Calculated properties

- Fe5 Si1 in P4/mmm, substitutional lead impurity at the silicon site, 1-in-4 replacement: LDA density of states N(E) averaged over approximately E_F ± 0.4 eV 1.111 states/eV per atom, degree of spin polarisation around E_F 21.88 %, total spin moment m_s of the cell 34.82 Bohr magnetons, largest on-site spin moment 2.347 Bohr magnetons
- Cu1 Ge6 Y2 in Amm2, (010) face, 8.0 Å thick film: LDA density of states N(E) averaged over approximately E_F ± 0.2 eV 0.374 states/eV per atom
- Fe8 Mg1 Ta3 in P3m1, neutral iron vacancy defect (site 4 of 4), 36-atom supercell, referenced to the pure elements: PBEsol (remark: doubtful: the cells may be in different spin or electronic states, so their differences needn't come from the stated change) formation energy 2.00 eV
- Nb6PtGa in I4/mmm, (100) surface, 7.1 Å film: r2SCAN γ_surf 2.12 J m⁻²
- Au3 Sc1 in Pmmn, (001) face, 14.9 Å thick film: LDA (remark: doubtful: it includes the strain energy of another functional's geometry) γ_surf 1.39 J m⁻²
- Al5 Ni2 Ta1 in I4/mmm: PBEsol ΔH_f -0.47 eV/atom
- Al4 As8 Ga1 In3 in Pm: PET-MAD-S 1.6 (machine-learned potential) ΔH_f -0.49 eV/atom
- CsCuZnSe2 in Cmme, neutral Cu interstitial, 30-atom cell, from the pure elements: PBEsol formation energy 1.28 eV
- SnGe3Se3Te in Cm: PET-OMat-S (machine-learned potential) (remark: without LO-TO splitting) highest Γ-point phonon frequency 185 cm⁻¹
- Co1 Ge1 Sn1 in F-43m, (110) face, 14.5 Å thick film: LDA (remark: doubtful: the k-mesh, or the interpolation on it, may be too coarse) density of states N(E) averaged over approximately E_F ± 0.2 eV 0.623 states/eV per atom
- Hg4 Mg1 Se4 Te1 in Imm2: r2SCAN calculated E_gap 0.00 eV
- O4 Ta1 Zr1 in P2_1/c, (001) face, 10.5 Å thick film: r2SCAN valence band maximum below the vacuum level 4.09 eV
- Ga4 Sc1 Zr1 in Imm2, (010) face, 6.6 Å thick film: HSE12 (remark: doubtful: it includes the strain energy of another functional's geometry) γ_surf 1.62 J m⁻²
- Zr3Ti2S10 in C2/m: MS1 calculated E_gap 0.72 eV
- Mn2GeO4, (010) film, about 14 Å thick, with Co for the outermost Mn: PBEsol calculated E_gap 0.00 eV
- Ni1 Pd1 Sn4 in P2_1/c: r2SCAN ΔH_f -0.12 eV/atom
- tungsten (W) in Pm-3n: PBEsol volume 15.9 Å³ per atom [experiment: volume 16.42 Å³/atom (diffraction)]
- Ni3 Ru1 Si4 in R3, substitutional antimony impurity at the silicon site (next to 6 Ni, 1 Ru and 6 Si), 1-in-16 replacement: r²SCAN+SOC density of states N(E) averaged over approximately E_F ± 0.4 eV 0.295 states/eV per atom
- Mn1 Rh6 Ta1 in P4/mmm: LDA net magnetic moment μ 0.34 μB per atom
- zinc metasilicate (ZnSiO3) in Ibam, substitutional bismuth impurity at the silicon site, 1-in-8 replacement: r²SCAN+rVV10 calculated maximum gap around the Fermi energy 3.017 eV, calculated energy gap between occupied and unoccupied states 0.696 eV
- Fe15GaAl4 in P4/mmm, Os substituting for Fe (site 3 of 6), 6.67% Os: r2SCAN (remark: doubtful) lattice parameter c 18.46 angstrom
- Nb1 Pt2 Ru1 in P4/mmm, substitutional copper impurity at the platinum site, doped with 12.5% copper: r²SCAN-L density of states N(E) averaged over approximately E_F ± 0.4 eV 0.539 states/eV per atom
- Ir1 Si1 Ti1 in Pnma, neutral titanium-on-iridium antisite defect, 24-atom supercell, referenced to the pure elements: r2SCAN formation energy 1.57 eV
- Cu2Sb-type MnAlGe in P4/nmm: MS-PBEl density of states N(E) averaged over approximately E_F ± 0.4 eV 0.306 states/eV per atom, degree of spin polarisation around E_F 19.47 %, largest on-site spin moment 2.213 Bohr magnetons [experiment: ordered moment 1.4 μB (powder, for Mn, neutron diffraction)]
- Mg1 Y1 Zn4 in P6/mmm, substitutional aluminum impurity at the magnesium site, 1-in-6 replacement: r2SCAN unit-cell edge length a 4.284 angstrom, lattice parameter c 6.809 angstrom, average distance from the dopant site to its 14 nearest neighbors 2.933 angstrom, relative change in mean atomic volume -0.956 %
- C5 Mo1 Ti4 in R-3m: PBEsol+DMFT long-time d-shell moment in the paramagnet (maximum over sites) 0.103 Bohr magnetons, highest instantaneous on-site magnetic moment of the d electrons 1.724 Bohr magnetons
- Pd8AuIn2 in C2/m, (001) surface, 12.1 Å film: r²SCAN+SOC vacuum work function 4.43 eV
- B2 Rh5 Sc2 Si1 in P4/mbm, substitutional carbon impurity at the boron site, 1-in-8 replacement: PET-MAD-S 1.6 (machine-learned potential) substitutional energy 2.09 eV
- As2 B4 P1 Sb1 in R3m, (11-20) face, 8.5 Å thick film: r2SCAN electron affinity 4.69 eV
- Al2 Ga2 In1 P5 in Cm, neutral gallium vacancy defect (site 1 of 2), periodic cell with 30 atoms: MGGAC calculated maximum gap around the Fermi energy 2.108 eV, calculated energy gap between occupied and unoccupied states 0.000 eV
- O1 Sc2 Zr1 in Cmmm, (100) face, 9.5 Å thick film: r2SCAN vacuum work function 3.52 eV
- Cu1 Hf1 In1 Ni1 in F-43m, substitutional titanium impurity at the hafnium site, 1-in-8 replacement: BLYP density of states N(E) averaged over approximately E_F ± 0.4 eV 0.454 states/eV per atom